{"formula": "monoclinic ScNb2O6", "sg": "P2_1/c, monoclinic", "xc": "r2SCAN", "net spin moment [μB/atom]": 0.10}
{"formula": "V2P4S13", "sg": "P-1", "xc": "r2SCAN+rVV10", "net spin moment [μB/atom]": 0.00}
{"formula": "orthorhombic VSe5", "sg": "Cmcm, orthorhombic", "xc": "r2SCAN+rVV10", "net spin moment [μB/atom]": 0.00}
{"formula": "Ca4MnF10", "sg": "R-3m", "xc": "r2SCAN+U", "net spin moment [μB/atom]": 0.00}
{"formula": "α-MnMoO4-type CrVO4", "sg": "C2/m, monoclinic", "xc": "r2SCAN+U", "net spin moment [μB/atom]": 0.00}
{"formula": "rhombohedral In3CrO6", "sg": "R-3, rhombohedral", "xc": "r2SCAN+U", "net spin moment [μB/atom]": 0.00}
{"formula": "Ba3Cr2S6", "sg": "R-3c", "xc": "r2SCAN", "net spin moment [μB/atom]": 0.00}
{"formula": "trigonal BaRu2O6", "sg": "P-31m, trigonal", "xc": "r2SCAN", "net spin moment [μB/atom]": 0.00}
{"formula": "tetragonal Cu2MnF8", "sg": "I-42m, tetragonal", "xc": "r2SCAN+U", "net spin moment [μB/atom]": 0.00}
{"formula": "A15 Nb3Sn", "sg": "Pm-3n, cubic", "xc": "r2SCAN", "net spin moment [μB/atom]": 0.13}
{"formula": "UAsSe", "sg": "P4/nmm", "xc": "r2SCAN", "net spin moment [μB/atom]": 0.89, "experiment": "saturation moment per atom = 0.43 μB (4.2 K, spontaneous moment from easy-axis magnetisation)"}
{"formula": "tetragonal GaCrTeO6", "sg": "P4_2nm, tetragonal", "xc": "r2SCAN+U", "net spin moment [μB/atom]": 0.00}
{"formula": "gupeiite (Fe3Si)", "xc": "r2SCAN", "net spin moment [μB/atom]": 1.64, "experiment": "saturation moment per atom = 1.15 μB (D0_3, polycrystal, 300 K, MPMS magnetometry)"}
{"formula": "trigonal LaFeN2", "sg": "P3_121, trigonal", "xc": "r2SCAN", "net spin moment [μB/atom]": 0.00}
{"formula": "triclinic VP2S6", "sg": "P1, triclinic", "xc": "r2SCAN+rVV10", "net spin moment [μB/atom]": 0.11}
{"formula": "La3Mn2Sb3O14", "sg": "R-3m", "xc": "r2SCAN+U", "net spin moment [μB/atom]": 0.00}